Computed values

With PET-MAD-S 1.6 (machine-learned potential), we obtain for ScZr$_2$Zn$_6$ intermetallic [No. 191] an elastic constant C$_{44}$ of 51.09 GPa, a Hill-averaged Poisson ratio of 0.273, a longitudinal sound velocity v$_l$ (polycrystalline) of 4.736 km/s, a transverse sound velocity v$_t$ of the polycrystalline aggregate of 2.644 km/s and a Θ$_D$ (elastic) of 340.6 K.

With PET-OMAD-S (machine-learned potential), we obtain for Ru4Ir5 [I4/mmm] an elastic constant C$_{44}$ of 281.3 GPa, a Hill-averaged Poisson ratio of 0.212, a longitudinal sound velocity v$_l$ (polycrystalline) of 6.095 km/s, a transverse sound velocity v$_t$ of the polycrystalline aggregate of 3.684 km/s and a Θ$_D$ (elastic) of 506.3 K.

Calculations on ordered Rb$_2$Se$_{0.5}$Te$_{0.5}$ [No. 166] with MACE-MPA-0+D3(BJ) (machine-learned potential) yield an elastic constant C$_{44}$ of 6.28 GPa, a Hill-averaged Poisson ratio of 0.295, a longitudinal sound velocity v$_l$ (polycrystalline) of 2.693 km/s, a transverse sound velocity v$_t$ of the polycrystalline aggregate of 1.451 km/s and a Θ$_D$ (elastic) of 134.1 K.

Calculations on Co$_3$PdNi$_3$ intermetallic [No. 107] with MACE-MPA-0 (machine-learned potential) yield an elastic constant C$_{44}$ of 130.2 GPa, a Hill-averaged Poisson ratio of 0.291, a longitudinal sound velocity v$_l$ (polycrystalline) of 5.987 km/s, a transverse sound velocity v$_t$ of the polycrystalline aggregate of 3.252 km/s and a Θ$_D$ (elastic) of 475.8 K.

With PET-OMat-S (machine-learned potential), we obtain for CoNi3Cu2 [P3m1] an elastic constant C$_{44}$ of 64.01 GPa, a Hill-averaged Poisson ratio of 0.309, a longitudinal sound velocity v$_l$ (polycrystalline) of 5.618 km/s, a transverse sound velocity v$_t$ of the polycrystalline aggregate of 2.956 km/s and a Θ$_D$ (elastic) of 441.5 K.

With PET-OMat-S (machine-learned potential), we obtain for hafnium titanium vanadium nitride (Hf$_4$TiV$_2$N$_7$) [No. 160] (remark: not the ground state) an elastic constant C$_{44}$ of 168.5 GPa and a Hill-averaged Poisson ratio of 0.255.

With PET-MAD-S 1.6 (machine-learned potential), we obtain for lanthanum rhodium zinc germanide (La$_3$RhZn$_3$Ge$_2$) [No. 189] an elastic constant C$_{44}$ of 57.76 GPa, a highest Γ-point phonon frequency of the simulation cell of 169.9 cm⁻¹, a Hill-averaged Poisson ratio of 0.262, a longitudinal sound velocity v$_l$ (polycrystalline) of 4.001 km/s, a transverse sound velocity v$_t$ of the polycrystalline aggregate of 2.271 km/s and a Θ$_D$ (elastic) of 269.5 K.

With SevenNet-l3i5 (machine-learned potential), we obtain for VMo$_6$ intermetallic [No. 166] an elastic constant C$_{44}$ of 51.74 GPa, a Hill-averaged Poisson ratio of 0.425, a longitudinal sound velocity v$_l$ (polycrystalline) of 5.707 km/s, a transverse sound velocity v$_t$ of the polycrystalline aggregate of 2.057 km/s and a Θ$_D$ (elastic) of 278.6 K.

In experiments on Rb2MnF5 (P4/mmm), the ordered moment is 3.3 μB (for Mn, neutron powder diffraction). Calculations on rubidium manganese fluoride (Rb$_2$MnF$_5$) [No. 123] with PBEsol (remark: not the ground state) yield an elastic constant C$_{44}$ of 9.13 GPa, a largest atomic spin magnetic moment of 3.642 Bohr magnetons, a Hill-averaged Poisson ratio of 0.295, a longitudinal sound velocity v$_l$ (polycrystalline) of 3.216 km/s, a transverse sound velocity v$_t$ of the polycrystalline aggregate of 1.734 km/s and a Θ$_D$ (elastic) of 217.3 K.

Calculations on MnCo$_2$Al$_3$ intermetallic [No. 123] with PET-OMat-S (machine-learned potential) yield an elastic constant C$_{44}$ of 136.8 GPa, a Hill-averaged Poisson ratio of 0.262, a longitudinal sound velocity v$_l$ (polycrystalline) of 6.896 km/s, a transverse sound velocity v$_t$ of the polycrystalline aggregate of 3.915 km/s and a Θ$_D$ (elastic) of 565.1 K.

Calculations on CHfNZr [No. 119] with PET-OMat-S (machine-learned potential) yield an elastic constant C$_{44}$ of 149.5 GPa, a Hill-averaged Poisson ratio of 0.217, a longitudinal sound velocity v$_l$ (polycrystalline) of 6.814 km/s, a transverse sound velocity v$_t$ of the polycrystalline aggregate of 4.097 km/s and a Θ$_D$ (elastic) of 583.8 K.

With MACE-MPA-0 (machine-learned potential), we obtain for Nb$_6$WPd intermetallic [No. 139] an elastic constant C$_{44}$ of 36.93 GPa, a Hill-averaged Poisson ratio of 0.393, a longitudinal sound velocity v$_l$ (polycrystalline) of 5.230 km/s, a transverse sound velocity v$_t$ of the polycrystalline aggregate of 2.197 km/s and a Θ$_D$ (elastic) of 285.0 K.

Calculations on calcium indium oxide (Ca$_3$InO) [No. 194] with MACE-MPA-0 (machine-learned potential) yield an elastic constant C$_{44}$ of 3.95 GPa and a Hill-averaged Poisson ratio of 0.347.

Calculations on bismuth molybdenum oxide (Bi$_6$MoO$_{12}$) [No. 148] with PET-MAD-S 1.6 (machine-learned potential) yield an elastic constant C$_{44}$ of 25.87 GPa and a Hill-averaged Poisson ratio of 0.323.

With MACE-MPA-0 (machine-learned potential), we obtain for HIOSr [No. 186] an elastic constant C$_{44}$ of 4.85 GPa, a Hill-averaged Poisson ratio of 0.362, a longitudinal sound velocity v$_l$ (polycrystalline) of 3.383 km/s, a transverse sound velocity v$_t$ of the polycrystalline aggregate of 1.574 km/s and a Θ$_D$ (elastic) of 184.6 K.

With PET-MAD-S 1.6 (machine-learned potential), we obtain for AlCN$_2$Ti$_4$ [No. 194] an elastic constant C$_{44}$ of 161.1 GPa and a Hill-averaged Poisson ratio of 0.184.

With MACE-MPA-0 (machine-learned potential), we obtain for LaCu2O4 [I41/a] an elastic constant C$_{44}$ of 46.78 GPa, a Hill-averaged Poisson ratio of 0.350, a longitudinal sound velocity v$_l$ (polycrystalline) of 5.547 km/s, a transverse sound velocity v$_t$ of the polycrystalline aggregate of 2.664 km/s and a Θ$_D$ (elastic) of 386.4 K.

Calculations on scandium platinum telluride (Sc$_6$PtTe$_2$) [No. 189] with PET-MAD-S 1.6 (machine-learned potential) yield an elastic constant C$_{44}$ of 53.66 GPa, a Hill-averaged Poisson ratio of 0.285, a longitudinal sound velocity v$_l$ (polycrystalline) of 4.499 km/s, a transverse sound velocity v$_t$ of the polycrystalline aggregate of 2.466 km/s and a Θ$_D$ (elastic) of 291.3 K.

Calculations on Rh$_3$Ni$_4$ intermetallic [No. 139] with SevenNet-l3i5 (machine-learned potential) yield an elastic constant C$_{44}$ of 135.1 GPa, a Hill-averaged Poisson ratio of 0.348, a longitudinal sound velocity v$_l$ (polycrystalline) of 5.844 km/s, a transverse sound velocity v$_t$ of the polycrystalline aggregate of 2.822 km/s and a Θ$_D$ (elastic) of 407.2 K.

With PET-OMat-S (machine-learned potential), we obtain for Li2HgBr4 [I-4] an elastic constant C$_{44}$ of 6.70 GPa, a Hill-averaged Poisson ratio of 0.300, a longitudinal sound velocity v$_l$ (polycrystalline) of 2.078 km/s, a transverse sound velocity v$_t$ of the polycrystalline aggregate of 1.110 km/s and a Θ$_D$ (elastic) of 117.7 K.

With r2SCAN, we obtain for strontium tin oxide (Sr$_6$Sn$_2$O) [No. 164] an elastic constant C$_{44}$ of 10.53 GPa, a Hill-averaged Poisson ratio of 0.249, a longitudinal sound velocity v$_l$ (polycrystalline) of 3.572 km/s, a transverse sound velocity v$_t$ of the polycrystalline aggregate of 2.064 km/s and a Θ$_D$ (elastic) of 214.8 K.

Calculations on Co2NiAl4 [R3m] with EAM (force field) yield an elastic constant C$_{44}$ of 74.35 GPa, a Hill-averaged Poisson ratio of 0.342, a longitudinal sound velocity v$_l$ (polycrystalline) of 5.959 km/s, a transverse sound velocity v$_t$ of the polycrystalline aggregate of 2.919 km/s and a Θ$_D$ (elastic) of 414.8 K.

Calculations on MnFe$_2$Ni$_3$ intermetallic [No. 123] with PET-OMat-S (machine-learned potential) yield an elastic constant C$_{44}$ of 117.8 GPa and a Hill-averaged Poisson ratio of 0.287.

With PET-OMat-S (machine-learned potential), we obtain for HfSe$_4$Si [No. 88] an elastic constant C$_{44}$ of 15.73 GPa, a highest Γ-point phonon frequency of the simulation cell of 344.4 cm⁻¹, a Hill-averaged Poisson ratio of 0.349, a longitudinal sound velocity v$_l$ (polycrystalline) of 4.184 km/s, a transverse sound velocity v$_t$ of the polycrystalline aggregate of 2.015 km/s and a Θ$_D$ (elastic) of 239.5 K.

Calculations on Lu4HfN4 [I4/m] with PET-OMat-S (machine-learned potential) yield an elastic constant C$_{44}$ of 106.8 GPa, a highest Γ-point phonon frequency of the simulation cell of 514.5 cm⁻¹, a Hill-averaged Poisson ratio of 0.203, a longitudinal sound velocity v$_l$ (polycrystalline) of 4.951 km/s, a transverse sound velocity v$_t$ of the polycrystalline aggregate of 3.023 km/s and a Θ$_D$ (elastic) of 406.9 K.

With PET-OMat-S (machine-learned potential), we obtain for VRhNiZn [P4mm] an elastic constant C$_{44}$ of 101.2 GPa, a Hill-averaged Poisson ratio of 0.351, a longitudinal sound velocity v$_l$ (polycrystalline) of 5.243 km/s, a transverse sound velocity v$_t$ of the polycrystalline aggregate of 2.511 km/s and a Θ$_D$ (elastic) of 357.6 K.

With SevenNet-0 (machine-learned potential), we obtain for Nb8V [I4/mmm] an elastic constant C$_{44}$ of 9.16 GPa and a Hill-averaged Poisson ratio of 0.465.

Calculations on Zr$_3$ScCo$_8$Al$_4$ intermetallic [No. 221] with PBEsol yield an elastic constant C$_{44}$ of 81.31 GPa, a highest Γ-point phonon frequency of the simulation cell of 340.8 cm⁻¹, a largest atomic spin magnetic moment of 0.474 Bohr magnetons, a ΔH$_{mix}$ relative to ZrCo$_2$Al (Pm$\bar{3}$m) and ScCo$_2$Al (Pm$\bar{3}$m) of -18.64 meV atom⁻¹, a Hill-averaged Poisson ratio of 0.319 and a longitudinal sound velocity v$_l$ (polycrystalline) of 5.982 km/s.

Calculations on Ga2GeSe [I-42d] with MACE-MPA-0 (machine-learned potential) yield an elastic constant C$_{44}$ of 25.01 GPa, a Hill-averaged Poisson ratio of 0.332, a longitudinal sound velocity v$_l$ (polycrystalline) of 3.756 km/s, a transverse sound velocity v$_t$ of the polycrystalline aggregate of 1.885 km/s and a Θ$_D$ (elastic) of 216.2 K.

Calculations on ScHf$_2$Zr$_4$ intermetallic [No. 166] with PET-OMAD-S (machine-learned potential) yield an elastic constant C$_{44}$ of 27.42 GPa, a Hill-averaged Poisson ratio of 0.335, a longitudinal sound velocity v$_l$ (polycrystalline) of 3.901 km/s, a transverse sound velocity v$_t$ of the polycrystalline aggregate of 1.945 km/s and a Θ$_D$ (elastic) of 230.6 K.

With SevenNet-0 (machine-learned potential), we obtain for BrCsIRb [No. 123] an elastic constant C$_{44}$ of 0.66 GPa and a Hill-averaged Poisson ratio of 0.387.

Calculations on lanthanum rhodium phosphide (LaRhP) [No. 194] with PET-OMat-S (machine-learned potential) yield an elastic constant C$_{44}$ of 22.96 GPa, a Hill-averaged Poisson ratio of 0.391, a longitudinal sound velocity v$_l$ (polycrystalline) of 4.488 km/s, a transverse sound velocity v$_t$ of the polycrystalline aggregate of 1.902 km/s and a Θ$_D$ (elastic) of 233.1 K.